Computed values

At the PET-OMAD-S (machine-learned potential) level, zinc-blende GaN shows a volume of 11.4 Å³/atom. As measured, GaN (P63mc) has a volume of 11.52 Å³/atom (diffraction).

According to DFT (PBEsol), wurtzite BP (P63mc) (at 8 GPa) has a volume of 11.1 Å³/atom. In experiments on BP (F-43m) at ambient pressure, the volume is 11.68 Å³/atom (diffraction).

According to TPSS, ordered Ge₀.₂₅Si₀.₇₅ (R3m) has a volume of 21.0 Å³/atom.

At the GFN1-xTB (tight binding) level, Cu (+1.5% biaxial strain in the (001) plane) shows a volume of 14.1 Å³/atom. As measured, unstrained Cu (Fm-3m) has a volume of 11.81 Å³/atom (diffraction).

At the DFT (r2SCAN) level, antifluorite PRh₂ shows a volume of 14.1 Å³/atom. As measured, it has a volume of 13.90 Å³/atom (diffraction).

According to DFT (PBE), Au (Fm-3m) has a volume of 17.9 Å³/atom. When it is measured, the volume is 16.88 Å³/atom (293 K, diffraction).

According to PET-OMat-S+D3(BJ) (machine-learned potential), InP has a volume of 25.6 Å³/atom. Measurements on it find a volume of 25.27 Å³/atom (diffraction).

According to DFT (LDA), ordered Cs₀.₂₅Rb₀.₇₅F (Pm3̄m) has a volume of 21.5 Å³/atom.